DFT results

- rhombohedral IrCu₂Al intermetallic (space group R3m, rhombohedral), at 2.5 GPa: DFT (LDA) electronic DOS in a window of about ±0.2 eV centered on the Fermi energy 0.439 states/eV per atom
- Mn3Co3Pt2 (space group P4mm): DFT-PBE (remark: not the ground state) electronic DOS in a window of about ±0.2 eV centered on the Fermi energy 0.951 states/eV per atom, spin polarization near the Fermi level -34.69 %, largest on-site spin moment 3.473 Bohr magnetons
- ZrNiGe2 (space group Pmn21), +0.5% biaxial strain in the (001) plane: DFT-PBE electronic DOS in a window of about ±0.2 eV centered on the Fermi energy 0.434 states/eV per atom, energy relative to the unstrained structure 0.459 meV/atom, avg. in-plane stress (+ = tension) 0.937 GPa
- orthorhombic hafnium zirconium titanium nitride (HfZrTiN₃) (space group Imm2, orthorhombic), +0.75% biaxial strain in the (001) plane: DFT-PBEsol electronic DOS in a window of about ±0.2 eV centered on the Fermi energy 0.381 states/eV per atom, energy relative to the unstrained structure 1.941 meV/atom, avg. in-plane stress (+ = tension) 4.005 GPa
- rhombohedral MgY₄ScIr₂ intermetallic (space group R3̄m, rhombohedral): DFT-PBEsol electronic DOS in a window of about ±0.2 eV centered on the Fermi energy 0.810 states/eV per atom
- cubic Ni₃Fe intermetallic (space group Fm3̄m, cubic): DFT-PBE (remark: doubtful) electronic DOS in a window of about ±0.2 eV centered on the Fermi energy 0.991 states/eV per atom, spin polarization near the Fermi level -59.21 %
- trigonal MoSn₂S₃Se₃ (space group P3m1, trigonal), at 0.5 GPa: rev-vdW-DF2 (remark: doubtful) electronic DOS in a window of about ±0.2 eV centered on the Fermi energy 0.206 states/eV per atom
- hexagonal nickel niobium sulfide (NiNbS₄) (space group P6̄m2, hexagonal), +2.4% biaxial strain in the (0001) plane, other dimensions held: vdW-DF-cx electronic DOS in a window of about ±0.2 eV centered on the Fermi energy 0.532 states/eV per atom, energy relative to the unstrained structure 11.28 meV/atom, avg. in-plane stress (+ = tension) 4.451 GPa
- rhombohedral BiSbS₃ (space group R3m, rhombohedral), at 8 GPa: rSCAN electronic DOS in a window of about ±0.2 eV centered on the Fermi energy 0.200 states/eV per atom
- rock-salt ZrN (space group Fm-3m): DFT-PBE electronic DOS in a window of about ±0.2 eV centered on the Fermi energy 0.342 states/eV per atom, mean carrier speed at the Fermi energy 9.986 10⁵ m/s, GH 148.5 GPa, isotropic Young's modulus in the Voigt–Reuss–Hill (VRH) scheme 371.9 GPa, elastic tensor component C12 108.6 GPa, elastic tensor component C44 116.4 GPa; vs measured: shear modulus = 157 GPa (cubic rocksalt), Young's modulus = 510 GPa (fcc), C12 = 88 GPa (295 K, neutron scattering), C44 = 138 GPa (rock salt)
- rhombohedral Cd₂SSe (space group R3̄m, rhombohedral): optB88-vdW (remark: doubtful) electronic DOS in a window of about ±0.2 eV centered on the Fermi energy 0.132 states/eV per atom
- La2Au4AgIn (space group R-3m): DFT-PBE electronic DOS in a window of about ±0.2 eV centered on the Fermi energy 0.521 states/eV per atom
- ZrTiIr4 (space group F-43m), at 20 GPa: DFT-r2SCAN electronic DOS in a window of about ±0.2 eV centered on the Fermi energy 0.957 states/eV per atom
- A15 V3Si (space group Pm-3n), -1% biaxial strain in the (001) plane: DFT-PBE electronic DOS in a window of about ±0.2 eV centered on the Fermi energy 1.433 states/eV per atom, energy relative to the unstrained structure 0.716 meV/atom, avg. in-plane stress (+ = tension) -2.248 GPa
- La2ScFeO6 (space group P4/mmm), at 9 GPa: TPSS electronic DOS in a window of about ±0.2 eV centered on the Fermi energy 0.372 states/eV per atom, spin polarization near the Fermi level -81.31 %, largest on-site spin moment 1.964 Bohr magnetons
- hcp cadmium: LDA (VWN) electronic DOS in a window of about ±0.2 eV centered on the Fermi energy 0.230 states/eV per atom, mean carrier speed at the Fermi energy 13.34 10⁵ m/s